| Compound | Space group | System | Functional | Remark | Result | measured |
|---|---|---|---|---|---|---|
| KCdCO3F | P-6m2 | external pressure of 3 GPa | PBEsol | - | V/N 13.4 Å³/atom | KCdCO3F (P-6m2) at ambient pressure: volume = 14.44 Å³/atom (293 K, diffraction) |
| ordered Mg3Pd4Sb0.5As0.5 | P2/m | - | r2SCAN | - | a-axis length 7.768 Å; cell parameter along the b axis 4.489 Å; lattice parameter c 7.788 Å; mass per unit volume 7.753 g/cc; average nearest-neighbor distance ⟨dNN⟩ 2.712 Å; β (conventional cell) 109.7 ° | - |
| Ag8In3Sn | R3m | +2% axial strain in the [0001] direction | r2SCAN | - | avg. transverse strain εT -0.596 % | - |
| Li6TeO6 | R-3 | - | PBEsol | doubtful | V/N 10.5 Å³/atom | volume = 9.69 Å³/atom (diffraction) |
| CaRuC | P4/nmm | external pressure of 3 GPa | r2SCAN+SOC | - | V/N 18.1 Å³/atom | - |
| ordered Hg0.4Cd0.6Se0.8Te0.2 | Imm2 | (100) biaxial strain, ε = +2% | HSE06 | - | theoretical minimum direct band gap 0.485 eV | - |
| CaCdPH | P6_3mc | - | WC | - | electron effective mass m* 0.43 mₑ | - |
| HgWO4 | I41/a | - | BEEF-vdW | - | harmonic mean of the directional hole effective masses 2.643 mₑ | - |
| HfSnPt2S8 | C2/c | - | PET-OMAD-S+D3(BJ) (machine-learned potential) | - | transverse wave speed cT in a polycrystalline solid 2.068 km/s; elastic-constant Debye temperature TD 253.6 K | - |
| ZnTiBr6 | Fm-3m | - | TASK | - | electron effective mass m* 0.38 mₑ | - |
| C10H14O4Pt | P-1 | +0.5% biaxial strain in the (001) plane | r2SCAN0 | - | theoretical minimum direct band gap 4.610 eV | - |
| TiAlO3 | Pnma | - | MACE-MPA-0 (machine-learned potential) | - | V/N 9.1 Å³/atom | - |
| VFeNi2 | P4/mmm | - | BEEF-vdW | doubtful | V/N 11.5 Å³/atom | - |
| Cu2SiSe3 | Cc | (100) biaxial strain, ε = +1.5% | HSE06 | - | theoretical E_gap 1.32 eV | - |
| ordered NiGe1.5Si0.5 | Aem2 | external pressure of 4.5 GPa | r2SCAN | - | theoretical E_gap 0.00 eV | - |
| Ti3MoAlCo | Amm2 | - | r2SCAN | - | electronic density of states near the Fermi level (within about 0.4 eV) 0.679 states/eV per atom; spin polarization near the Fermi level 14.71 %; max. atomic spin moment ms 1.576 Bohr magnetons | - |
| MnNi3Co3Pt | P4mm | - | PET-OMat-S (machine-learned potential) | - | bulk elastic modulus 165 GPa | - |
| CaIrIn2 | Cmcm | - | optPBE-vdW | - | V/N 23.0 Å³/atom | - |
| InAl3S4 | P63mc | +3% biaxial strain in the (0001) plane, other dimensions held | N12-SX | - | theoretical minimum direct band gap 2.855 eV | - |
| ordered YTa0.5Nb0.5Si | P-4m2 | - | HSE03 | without LO-TO splitting | ω_max(Γ) 318 cm-1 | - |
| Mo2S3Te | - | sheet | HSE06 | doubtful | electron affinity (EA) 4.46 eV | - |
| ScAgO2 | P63/mmc | - | PBEsol | - | electron effective mass m* 0.58 mₑ | - |
| CuNbO3 | R-3 | - | LDA | - | electron effective mass m* 2.38 mₑ | - |
| Pb2AlTaO6 | R-3 | - | r2SCAN+rVV10 | - | electron effective mass m* 0.89 mₑ | - |
| InGa3Sb2As2 | R3m | at 8 GPa | PET-OMAD-S (machine-learned potential) | - | V/N 24.0 Å³/atom | - |
| Ag3CuS2 | I4_1/a | (001) plane strained biaxially by +1.6%, remaining dimensions unchanged | PBEsol | - | theoretical minimum direct band gap 1.045 eV | Ag3CuS2 (I41/amd): optical gap = 1.05 eV (at room temperature, by diffuse reflectance, on a powder) |
| Ba2FePbC6 | P4/mmm | - | PBEsol | - | net magnetization 0.30 μB per atom | - |
| MgGa2Te4 | Ama2 | - | PET-OMat-S (machine-learned potential) | - | polycrystalline shear modulus in the Voigt-Reuss-Hill approximation 13.77 GPa; E_Hill 34.71 GPa; highest Γ-point phonon frequency of the simulation cell 271.2 cm-1; energy difference ΔE with respect to the I-42m ordered configuration 12.81 meV atom⁻¹; Hill-averaged Poisson ratio 0.260; longitudinal sound velocity vl (polycrystalline) 2.990 km/s | - |
| Sc3As2S | P-3m1 | - | MS1 | - | formation energy per atom -1.64 eV/atom | - |
| Hf4NbFe5 | P4/mmm | ferromagnetic order | BLYP | - | electronic density of states near the Fermi level (within about 0.4 eV) 0.649 states/eV per atom; spin polarization near the Fermi level 33.11 %; max. atomic spin moment ms 0.724 Bohr magnetons | - |
| Mo3PtNi2 | Cmmm | - | SevenNet-0 (machine-learned potential) | doubtful: it relaxed to a cell whose proportions differ from the given one's by over 8%; without LO-TO splitting | ω_max(Γ) 230 cm-1 | - |
| HgTlN3O6 | R3 | - | HSE06 | - | mass per unit volume 5.370 g/cc; average nearest-neighbor distance ⟨dNN⟩ 1.516 Å; a-axis length 7.838 Å; lattice parameter c 9.468 Å; mean Hg-site bond distance (CN = 9) 2.583 Å | a = 7.73 Å (powder X-ray diffraction) |